Simulation summary

r²SCAN gives CdGeO3 (space group R-3c) a conduction-band effective mass of 0.21 m_0.
r²SCAN predicts that the osmium gallium oxide OsGaO4 (space group P2_1/c, monoclinic) (-1% (100) biaxial strain) has a lattice constant a of 5.490 Å, a unit-cell edge length b of 4.467 Å, a c-axis length of 5.422 Å, a density of 8.687 g cm⁻³, a mean nearest-neighbour distance of 1.931 Å and a minimum first-shell distance around Os of 1.908 Å.
r2SCAN+rVV10 gives ZrSeTe (space group C2/m) an E_f of -1.3 eV atom⁻¹.
GGA-PBEsol gives the Hf-Cr-In compound Hf3Cr2In3 (space group Immm, orthorhombic) (antiferromagnetic order between adjacent (001) planes) a density of 10.96 g cm⁻³ and a mean nearest-neighbour distance of 2.802 Å.
SevenNet-0 (machine-learned potential) gives the Co-Fe-Pd-Ni compound CoFePdNi (space group P2/m, monoclinic) a GH of 50.21 GPa, a Young's modulus E in the Hill approximation of 134.1 GPa, a ν (Hill average) of 0.335, a polycrystalline longitudinal sound velocity of 4.614 km s⁻¹, an isotropic aggregate VS of 2.298 km s⁻¹ and an elastic-constant Debye temperature TD of 333.3 K.
GGA-PBEsol gives ordered Pt3Al0.5In0.5 (space group P4/mmm, tetragonal) (P4/mmm-ordered, unlike-pair fraction 33%) an average DOS within approximately ±0.4 eV of the Fermi level of 0.621 states/eV per atom and an energy relative to the Fm-3m ordering of -22.24 meV per atom.
MVS gives MgFePd6 (space group P4/mmm) (+2% biaxial strain in the (001) plane) a calculated band-gap energy of 0.0 eV.
SevenNet-0 (machine-learned potential) gives Rb2ZnGeSe4 (space group P4/nbm) an E_f of -0.8 eV atom⁻¹.
PET-OMat-S (machine-learned potential) gives the Mn-Ni compound MnNi5 (space group P-62m, hexagonal) an elastic stiffness constant C44 of 62.93 GPa, a ν (Hill average) of 0.210, a polycrystalline longitudinal sound velocity of 4.889 km s⁻¹, an isotropic aggregate VS of 2.961 km s⁻¹ and an elastic-constant Debye temperature TD of 436.7 K.
HSE06+D3(BJ) gives C4F12O5Sb2 (space group C2/c, monoclinic) a calculated band-gap energy of 6.3 eV.
GGA-PBEsol gives Gd2Zr2O7 (gadolinium zirconate) (space group C2/m, monoclinic) a lattice constant a of 6.966 Å, a unit-cell edge length b of 9.521 Å, a c-axis length of 5.567 Å, a density of 5.559 g cm⁻³, a mean nearest-neighbour distance of 2.030 Å and an angle β between the conventional lattice vectors a and c of 99.82 deg.
MS-B86bl predicts that the tantalum niobium palladium selenide TaNbPdSe6 (space group Cm, monoclinic) (remark: doubtful: it includes the strain energy of another functional's geometry) has an E_f of -0.6 eV atom⁻¹.
r²SCAN predicts that BCuHgS4Zn (space group I-4, tetragonal) has a conduction-band effective mass of 0.20 m_0.
HSE gives MgBeMn2Te4 (space group Cm) (+4.5% uniaxial strain along [010], other dimensions held) a hole effective mass mh* harmonically averaged over directions of 0.535 m_0 and a largest atomic spin magnetic moment of 4.531 μB.
HISS+SOC gives the La-In-Ga compound La3In2Ga (space group P-3m1, trigonal) (-0.8% (11-20) biaxial strain) an average DOS within approximately ±0.2 eV of the Fermi level of 0.323 states/eV per atom.
When LaHfNO2 (Pnma) at ambient pressure is measured, the band gap is 3.35 eV. optB88-vdW predicts that LaHfNO2 (space group I212121) (at 2.5 GPa) has a calculated minimum vertical band gap of 2.623 eV.